PBEsol run on Heusler TiFe2Sn, biaxially strained by -2.4% in the (001) plane finished: volume per atom = 12.9 Å³ per atom; vs measured: unstrained TiFe2Sn (Fm-3m): volume 14.01 Å³/atom (diffraction)